Computed values

formula & symmetry & system & method & remark & result & measured \\
\hline
Ti4TaWAl6 & C2/m & - & r2SCAN & without LO-TO splitting & highest-frequency Γ mode without LO–TO splitting 345 1/cm & - \\
Li2CdGeSe2Te2 & Fmm2 & ε_biax = -1% in the (010) plane & PET-OMat-S+D3(BJ) (machine-learned potential) & - & lowest zone-center optical phonon frequency (negative if imaginary) 35.40 1/cm & - \\
V5RhSi2 & P-4m2 & in the V5RhGa2 lattice & PBEsol & - & average DOS within approximately ±0.2 eV of the Fermi level 0.726 states/eV per atom & - \\
In4Al2N3Sb3 & P3m1 & - & MACE-MPA-0 (machine-learned potential) & - & bulk elastic modulus 54 GPa & - \\
BaGeN & R-3m & - & vdW-DF2 & - & calculated VBM–CBM gap 0.00 eV & - \\
TaTi5C4Si2 & P3m1 & - & GAM & - & calculated VBM–CBM gap 0.00 eV & - \\
cubic RuTe2 & - & at 3 GPa & r2SCAN & - & V/N 21.7 Å³/atom & RuTe2 (Pa-3) at ambient pressure: volume = 21.75 Å³/atom (diffraction) \\
TaMo2CN2 & Cm & - & PBEsol & - & bulk elastic modulus 369 GPa & - \\
AuIn2SnBi & P3m1 & - & MACE-MPA-0 (machine-learned potential) & - & GH 10.74 GPa; E_VRH 29.79 GPa; elastic stiffness c11 54.65 GPa; elastic stiffness c12 37.20 GPa; elastic stiffness c13 37.64 GPa; elastic stiffness c33 58.53 GPa & - \\
LiRuF6 & P312 & ε_biax = -1.2% in the (0001) plane & MS2 & - & magnetic moment 0.38 μB per atom & - \\
TiSnPtS6 & R3 & ε_biax = +2.4% in the (0001) plane & r2SCAN+D3(BJ) & - & a-axis lattice constant 6.271 Å; c-axis lattice parameter 16.83 Å; D_calc 4.814 g/cc; mean nearest-neighbour distance 2.421 Å; shortest S nearest-neighbour distance 2.398 Å; strain component in the direction normal to (0001) -2.560 % & - \\
Mg3Pd4In2 & P-3m1 & in the Mg3Pd4Al2 lattice & r2SCAN & - & intrinsic resistivity at 300 K 7.1 uOhm cm & - \\
LaPtSn & P-6m2 & ε_biax = -1.2% in the (11-20) plane & HSEsol & - & V/N 23.9 Å³/atom & unstrained LaPtSn (Pnma): volume = 23.63 Å³/atom (diffraction) \\
orthorhombic Cu2GeSe3 & - & - & r2SCAN+SOC & - & V/N 21.6 Å³/atom & Cu2GeSe3 (Cc): volume = 21.48 Å³/atom (293 K, diffraction) \\
Ag3BiSe4 & I-42m & - & r2SCAN & - & V/N 28.3 Å³/atom & - \\
La2YFe3Si6 & C2/m & - & r2SCAN+rVV10 & - & average DOS within approximately ±0.4 eV of the Fermi level 0.699 states/eV per atom; energy of mixing ΔE_mix (reference states: LaFeSi2 and YFeSi2, both in space group R-3m) 14.39 meV per atom & - \\
MgGeAs2O8 & C2/m & in the MgGeP2O8 lattice & HSE06+BSE & - & Eb (lowest direct exciton) 0.581 eV; excitation energy of the lowest-lying bright excitonic state 3.834 eV; index of refraction n at a wavelength of 589 nm accounting for electron-hole attraction 1.853 & - \\
ScAs3Se6 & R3m & - & LDA & - & ΔHf -0.53 eV per atom & - \\
4H-ZnS & - & ε_biax = +2.4% in the (0001) plane & MN15 & - & calculated VBM–CBM gap 4.70 eV & unstrained ZnS (4H, P63mc): band gap = 3.85 eV \\
RbAlSe2 & I4/mcm & - & LDA & - & V/N 25.9 Å³/atom & - \\
MgZrIrRh & F-43m & - & PBEsol & - & θD from elastic constants 336.4 K & - \\
Mn4S3Se & Cm & on the lattice of Cd4S3Se & TASK & - & calculated VBM–CBM gap 2.03 eV & - \\
Sr4Cd4SiGe3 & I4mm & on the lattice of Ca4Cd4SiGe3 & HSE06 & - & calculated VBM–CBM gap 0.00 eV & - \\
V2Al3 & C2/m & -2% uniaxial strain parallel to [001] & PBEsol & without LO-TO splitting & highest-frequency Γ mode without LO–TO splitting 378 1/cm & - \\
YCuTl5 & P4/mmm & - & HSE06 & - & bulk elastic modulus 48 GPa & - \\
Pb5CdS5Se & P3m1 & +1% uniaxial strain parallel to [0001] & MACE-MPA-0 (machine-learned potential) & - & V/N 26.7 Å³/atom & - \\
Rb2KPdCl6 & I4/m & - & HSE06 & - & average DOS within approximately ±0.4 eV of the Fermi level 0.275 states/eV per atom & - \\
RhPd & P4/mmm & - & r2SCAN & - & intrinsic resistivity at 300 K 8.4 uOhm cm & - \\
SrMgO2 & P3_121 & - & rigid-ion Morse (force field) & - & elastic stiffness c44 20.76 GPa; Hill-averaged Poisson ratio 0.377; polycrystalline longitudinal sound velocity 5.298 km/s; aggregate shear-wave velocity VS 2.357 km/s; θD from elastic constants 315.8 K & - \\
HgGa4P4Se & R3m & ε_biax = +0.75% in the (0001) plane & PBEsol & without LO-TO splitting & highest-frequency Γ mode without LO–TO splitting 367 1/cm & - \\
grumiplucite (HgBi2S4) & C2/m & - & HSE06 & - & a-axis lattice constant 14.62 Å; lattice parameter b 4.075 Å; c-axis lattice parameter 14.25 Å; D_calc 6.673 g/cc; mean nearest-neighbour distance 2.484 Å; lattice angle β of the conventional cell 118.9 degrees & a = 14.164, b = 4.053, c = 13.967 Å (X-ray diffraction, on the paper's own axes), density = 7 g/cm³ (grumiplucite, calculated from X-ray cell) \\
SrMgAu2Ga2 & P-3m1 & - & HSE06 & - & ΔHf -0.61 eV per atom & - \\